DFT results

crystal; space group; system; experiment; method; remark; result
CsRbSnI6; F-43m; -; -; SOGGA; -; "computed widest gap near the Fermi level 1.763 eV; computed gap between filled and empty levels 0.000 eV"
triclinic Al2 Fe3 Si3; P-1, #2; -; band gap = 0.18 eV (polycrystal, Arrhenius plot of resistivity); HSE06; -; "computed widest gap near the Fermi level 1.063 eV; computed gap between filled and empty levels 1.063 eV"
orthorhombic Ba2 Mg1 P2; Ibam, #72; neutral interstitial lithium, 30-atom supercell; -; HSE06; -; "computed widest gap near the Fermi level 1.478 eV; computed gap between filled and empty levels 0.000 eV"
monoclinic aluminum niobate; C2/m, #12; zirconium at the aluminum position, sublattice concentration 1/6; -; r2SCAN; -; "computed widest gap near the Fermi level 3.483 eV; computed gap between filled and empty levels 0.251 eV"
tetragonal Ca1 Cl2 Cs2 I2; I4/mmm, #139; -; -; LDA; -; "computed widest gap near the Fermi level 4.091 eV; computed gap between filled and empty levels 4.091 eV"
tetragonal H6 Mg2 Sr1; P4/mmm, #123; gold at the magnesium position, sublattice concentration 1/8; -; PBE0; doubtful: the run may have ended in a false, metastable or unconverged electronic or spin state; "computed widest gap near the Fermi level 0.685 eV; computed gap between filled and empty levels 0.000 eV; net spin moment of the cell 0.500 μB; largest spin moment on one atom 0.142 μB"
GeSi3; Pm; As substituting for Ge (next to 4 Si), 1 in 8; -; HSE06; -; "computed widest gap near the Fermi level 0.254 eV; computed gap between filled and empty levels 0.000 eV"
tetragonal Mg1 N8 Sc6 Sn1; P-42m, #111; -; -; HSE06; -; "computed widest gap near the Fermi level 3.009 eV; computed gap between filled and empty levels 3.009 eV"
trigonal Cd2 Se1 Te2 Zn1; P3m1, #156; sulfur at the tellurium position (site 3 of 4), sublattice concentration 1/16; -; HSE06; -; "computed widest gap near the Fermi level 1.044 eV; computed gap between filled and empty levels 1.044 eV"
Rb3CrH6; Fm-3m; -; -; HSE06; -; "computed widest gap near the Fermi level 4.571 eV; computed gap between filled and empty levels 4.571 eV; largest spin moment on one atom 2.997 μB"
tetragonal C2 Co1 La1; P4_1, #76; rhodium at the cobalt position, 12.5% Rh substitution; -; HSE06; -; "computed widest gap near the Fermi level 0.266 eV; computed gap between filled and empty levels 0.266 eV"
orthorhombic Ge1 Hf1 O8 Si2; Cmm2, #35; sulfur at the oxygen position (next to 1 Ge, 1 Hf and 1 Si), sublattice concentration 1/16; -; GW (G0W0 from r2SCAN); -; "computed widest gap near the Fermi level 5.194 eV; computed gap between filled and empty levels 5.194 eV"